Simulation summary

Compound	Space group	System	Functional	Remark	Highest optical phonon frequency at Γ [1/cm]	experimental value
Ti6Cd2Cu	Fmmm	+2.25% uniaxial strain along [010]	PET-MAD-S 1.6 (machine-learned potential)	without LO-TO splitting	269	-
ZnTe	P4_2/mnm	-	PBEsol	without LO-TO splitting	196	ZnTe (F-43m): highest zone-centre phonon = 176.8 cm⁻¹ (inelastic neutron scattering at room temperature)
SnO2	Pnma	on the lattice of PbO2	SevenNet-0 (machine-learned potential)	without LO-TO splitting	557	unstrained SnO2 (rutile, P42/mnm): highest zone-centre phonon = 779.5 cm⁻¹ (powder, 80 K, Raman spectroscopy)
Sn7C	Pm	-	HSE06	without LO-TO splitting	541	-